Task: estimate the PBEsol result for CdZrF6 (space group Cmme).
Answer: E_f -3.14 eV atom⁻¹

Q: What does HSE06 give for 1T-platinum ditelluride (ε_biax = +1% in the (0001) plane)?
A: The average volume per atom is 25.2 Å³ per atom.
Experiment gives unstrained PtTe2 (P-3m1) a volume of 24.43 Å³/atom (diffraction).

Task: estimate the PET-MAD-S 1.6 (machine-learned potential) result for TaW₇ (space group P4/mmm, #123) (ε_biax = +1% in the (100) plane).
Answer: strain energy per atom 4.066 meV atom⁻¹ and avg. in-plane stress (+ = tension) 3.965 GPa

Q: What does PBEsol give for ZrMnPd₆ (space group P4/mmm, #123) (fixed TaMnPd₆ cell)?
A: The polycrystalline transverse sound velocity is 2.663 km/s and the θD from elastic constants is 363.4 K.